AsS2Y3 (space group Immm, No. 71) by r2SCAN, for the best-conducting or the mean polarisation => energy of the lowest plasmon for the best-conducting or the mean polarisation 2.10 eV
LiPdGa (space group F-43m) by r²SCAN => density 5.98 g/cm³, energy above competing phases 240 meV/atom, cohesive energy 3.22 eV/atom, states at Fermi level 0.37 per eV per atom
B4P3TiV4 (space group P3m1, No. 156) by r2SCAN+rVV10 => density 5.10 g/cm³, energy above competing phases 15 meV/atom, cohesive energy 5.97 eV/atom, states at Fermi level 0.34 per eV per atom
As2Pd6Si (space group P-62m, No. 189) by r²SCAN => volume 15 Å³ per atom
2H-S2Ta by r²SCAN => width of the clear window above the lowest plasmon 0.59 eV, width of the hyperbolic range of photon energy 0.52 eV, chroma C* 8, lightness L* 55, redness a* 2, yellowness b* -8
AgCuPt2 (space group R-3m, No. 166) by GGA-PBEsol => density 16.06 g/cm³, states at Fermi level 0.40 per eV per atom
BiLiTl2 (space group Fm-3m, No. 225) by r²SCAN => energy of formation -0.1 eV per atom
Mg3ScO3N (space group P4/nmm) by a calculation of effective masses (r2SCAN on HSE06's structure, without spin-orbit coupling) => holes' distance to the next band at their edge 0.00 eV, electrons' least distance to the next band, among the states near their edge 1.09 eV, holes' least distance to the next band, among the states near their edge 0.00 eV, mean mass of the heavier carrier in r2SCAN 0.44 mₑ
Be5S6Tl2 (space group P-4m2, No. 115) by r²SCAN => net moment 0.0 μB per atom
CdCuNaS2 (space group P3m1, No. 156) by r²SCAN => electronic permittivity 6.09, lowest optical vibration at Γ 45 cm⁻¹, highest vibration at Γ, with the longitudinal shift 288 cm⁻¹, frequency of Cu in step with its own copies 121 cm⁻¹
BK3N2 (space group Pnnm, No. 58) by r2SCAN+rVV10 => volume 18 Å³ per atom
Ba2Cs2SnTe (space group P2_1/m, No. 11) by r²SCAN => density 4.45 g/cm³, energy above competing phases 52 meV/atom, cohesive energy 2.78 eV/atom
Al3BaCo2Ga6 (space group P6/mmm, No. 191) by GGA-PBEsol => resistivity at 300 K of a square wire 8 nm wide 30.9 μΩ cm
BiGaO6Te (space group P-31c, No. 163) by HSE => calculated band gap 3.6 eV [lab value: BiGaO6Te (P312): band gap 3.49 eV (298 K, UV-vis diffuse reflectance)]
arsenopyrite-type RuSbTe, temperature: 300 by Boltzmann equation in PET-MAD, on a structure that the potential relaxed and DFT didn't => share of the lattice thermal conductivity that is tunnelling between modes at 300 K by the Boltzmann equation in a learned potential 0.0 %, share of the heat-carrying phonons' scattering that is by four-phonon collisions at 300 K by the Boltzmann equation in a learned potential 3 %, free path beyond which half of the heat is carried at 300 K by the Boltzmann equation in a learned potential 100.3 nm
DyInRh2 (space group Fm-3m, No. 225) by a learned potential, Reuss's bound at 300 K, on a structure that the potential relaxed and DFT didn't => Reuss bulk modulus at 300 K by a learned potential 141.1 GPa